Simulation summary

ZnInAsSe (R3m) / AFQMC on the volume (with the RPA's size correction) / volume by AFQMC: 25.58 Å³ per atom / correction by AFQMC to the volume: 0.3 % / bulk modulus by AFQMC: 64 GPa
chalcopyrite silver aluminum selenide (I-42d) / AFQMC on the volume (with the RPA's size correction and r²SCAN's curve) / volume by AFQMC: 24.32 Å³ per atom / bulk modulus by AFQMC: 61 GPa; vs experiment: volume 23.83 Å³/atom (diffraction)